Calculations on W3CrCN3 (space group P3m1, trigonal) with DFT (PBEsol) yield an average volume per atom of 9.6 Å3/atom.

Calculations on Bi4O4Cl3Br (space group Amm2, orthorhombic) with PBE+D3(BJ) yield a calculated bandgap energy of 2.49 eV.

With PBEsol+D3, we obtain for AlGa2As3 (space group P3m1, trigonal) an average volume per atom of 22.7 Å3/atom.

With rigid-ion Morse (force field), we obtain for LiNbO3-type MgSiO3 ((0001) in-plane biaxial strain of +1.2%) an average volume per atom of 9.0 Å3/atom. Experiment gives unstrained MgSiO3 (Pbca) a volume of 10.41 Å³/atom (diffraction).

With PET-MAD-S 1.6 (machine-learned potential), we obtain for Ta2KAgS6 (space group Cmmm, orthorhombic) a frequency of the lowest Γ-point optical mode (negative values denote imaginary frequencies) of -121.3 cm⁻¹.

With DFT-LDA, we obtain for alpha-CaF2 ((111) in-plane biaxial strain of -1%) an average volume per atom of 12.5 Å3/atom. In the lab, unstrained CaF2 (Fm-3m) shows a volume of 13.59 Å³/atom (diffraction).

Calculations on h-ScN (space group P63/mmc, hexagonal) with GW (G0W0 from PBE) yield a calculated bandgap energy of 1.54 eV. In experiments on ScN (Fm-3m), the band gap is 0.9 eV.

Calculations on a sheet of TiPbCl3I3 (biaxially strained in plane by -1.6%) with PW91 yield a calculated bandgap energy of 1.22 eV.

With DFT (PBEsol), we obtain for Ni4CoSi10 (space group R-3m, rhombohedral) (under an applied pressure of 9 GPa) a volumetric strain of -4.735 %.

Calculations on AgFe6Ge4 (space group R-3m, rhombohedral) with DFT (PBE) yield a total magnetic moment per atom of 0.00 μB per atom.

With DFT (PBEsol), we obtain for MoWO6 (space group P4mm, tetragonal) an average volume per atom of 13.9 Å3/atom.

Calculations on Cd3Y (space group Fm-3m, cubic) (under an applied pressure of 2 GPa) with PET-OMat-S (machine-learned potential) yield a frequency of the lowest Γ-point optical mode (negative values denote imaginary frequencies) of 100.6 cm⁻¹.

With DFT-LDA, we obtain for a sheet of Zr2VWTe8 (remark: not the ground state) a vacuum work function of 4.85 eV.

Calculations on Zn2Cd6S3Se5 (space group R3m, rhombohedral) with PET-OMAD-S (machine-learned potential) (remark: without LO-TO splitting) yield an ω_max(Γ) of 258 cm⁻¹.

Calculations on HgPt3 (space group Pm-3m, cubic) ((111) biaxial strain, ε∥ = +1.6%, ε⊥ = 0) with WC yield a calculated bandgap energy of 0.00 eV.

Calculations on LiNa2CuS2 (space group P-6m2) with PET-OMat-S (machine-learned potential) yield a frequency of the lowest Γ-point optical mode (negative values denote imaginary frequencies) of 81.84 cm⁻¹.